r2SCAN run on NiIr₅ (space group Cmmm, no. 65) finished: mean Ni spin moment together with the spin it induces in its surroundings = 1.11 Bohr magnetons
HSE06 run on RbNpMoO₆ (space group C2/m, no. 12) finished: calculated E_gap = 0.3 eV
r²SCAN+rVV10 run on PbH3SBr3 (space group Cm) finished: average volume of lead atoms by Bader partitioning = 25.5 Å³, average volume of hydrogen atoms by Bader partitioning = 5.0 Å³, average volume of sulfur atoms by Bader partitioning = 23.5 Å³, average volume of bromine atoms by Bader partitioning = 39.8 Å³
r²SCAN+rVV10 run on Cs2Sn3Se7 (space group C2/c) finished: E above hull = 33 meV per atom, cohesion energy = 3.32 eV/atom, theoretical density = 3.64 g/cc, energy of formation including the spin-orbit interaction = -0.746 eV/atom; vs experiment: density = 3.6 g/cm³ (monoclinic, single crystal, X-ray density)
r2SCAN run on ZrRuSi (space group P-62m) finished: lightness in the CIE L*a*b* color space = 78, CIELAB a* = 0.00, b* value = 1, CIELAB chroma C* = 1
r2SCAN run on Nb₆Cr₅Mn (space group Immm, no. 71) finished: ρλ product along the least favorable axis = 8.80 ×10⁻¹⁶ Ω m², current spin polarization = -20 %
r2SCAN run on BaSrPdAu (space group F-43m), 197Au Mössbauer spectrum finished: nuclear quadrupole splitting of Au = 0.00 mm/s
r²SCAN+U run on Rb2CeMnO4 (space group P2/m) finished: highest spin moment in any atom-centred sphere = 4.31 Bohr magnetons
r2SCAN run on Ba₃SrY₂Sb₂O₁₂ (space group R3, no. 146) finished: electron effective mass in the ab plane = 0.46 mₑ, electron m* (∥ c) = 0.44 mₑ
r2SCAN run on Heusler Co₂FeSn finished: magnetization M = 1.5 μB per atom; vs experiment: Co2FeSn (Fm-3m): saturation moment per atom = 1.295 μB (film, 5 K, magnetometry)
r2SCAN run on Cr₅Ir (space group P4/mmm, no. 123) finished: interband imaginary permittivity ε″ at 0.5 eV = 32, interband imaginary permittivity ε″ at 0.75 eV = 22, interband imaginary permittivity ε″ at 1 eV = 21, interband imaginary permittivity ε″ at 1.25 eV = 25, interband imaginary permittivity ε″ at 1.5 eV = 31, interband imaginary permittivity ε″ at 2 eV = 31
r²SCAN+U run on CaYV₂O₆ (space group P2₁, no. 4) finished: dNN(V–O) = 1.82 Å, dNN(Y–O) = 2.25 Å, dNN(Ca–O) = 2.28 Å
r2SCAN run on ZnSiF₆ (zinc fluosilicate) (space group P-31c, no. 163) finished: energy separation ΔE to the next valence band = 0.01 eV
r2SCAN run on YAgO₂ (space group R-3m, no. 166) finished: ab-plane hole mass = 1.3 mₑ, m*h,∥c = 2.5 mₑ
r2SCAN run on Rb₃Hg₄F₁₂ (space group Im-3, no. 204) finished: reflectance at 450 nm = 4 %, reflectance at 550 nm = 3 %, reflectance at 633 nm = 2 %, reflectance at 650 nm = 1 %
r2SCAN run on K3Ba2OsO6 (space group C2/m) finished: electron density-of-states effective mass = 2.8 mₑ, electron effective density of states (Nc) at room temperature = 1.2e+20 cm⁻³, separation between the lowest conduction band and the next one of the same spin = 0.07 eV, hole eff. mass = 8.3 mₑ, valence-band density-of-states effective mass = 11 mₑ, effective valence band density of states (300 K) = 9.6e+20 cm⁻³